MgBa2TeO6 in Fm-3m was studied in GW (G0W0@PBE), where its calculated direct gap E_g,dir equals 4.233 eV.
Within DFT (PBEsol), rhombohedral Y2Sc2InN5 (yttrium scandium indium nitride) in R3m, No. 160 (-1.5% axial strain in the [0001] direction) is found to have an average volume per atom of 12.6 Å^3/atom.
cubic ScNiAs (scandium nickel arsenide) in F-43m, No. 216 was studied in DFT (PBEsol), where its electron band mass equals 1.01 mₑ.
Within DFT (PBEsol), rutile SnO2 in P4_2/mnm, No. 136 is found to have an average volume per atom of 12.1 Å^3/atom. As measured, it has a volume of 11.92 Å³/atom (diffraction).